Simulation summary

NaZn2GaTe4 (I-42m) by r2SCAN+rVV10 => volume per atom 31 Å^3/atom
AgSbTe (C2/m) by HSE06 => volume per atom 30 Å^3/atom
La3Si (Pnma) by r2SCAN => volume per atom 33 Å^3/atom
CaPd4Au8 (I4/mmm) by r2SCAN => volume per atom 18 Å^3/atom
YWB4 (Pbam) by r2SCAN => volume per atom 11 Å^3/atom
Y2ScTe4 (C2/m) by r2SCAN => volume per atom 32 Å^3/atom
Bi3SbO7 (Cmcm) by r2SCAN => volume per atom 15 Å^3/atom; vs measured: Bi3SbO7 (P-1): volume 14.88 Å³/atom (diffraction)
In3S4 (R-3m) by optB86b-vdW => volume per atom 22 Å^3/atom; vs measured: In3S4 (Fd-3m): volume 22.02 Å³/atom (diffraction)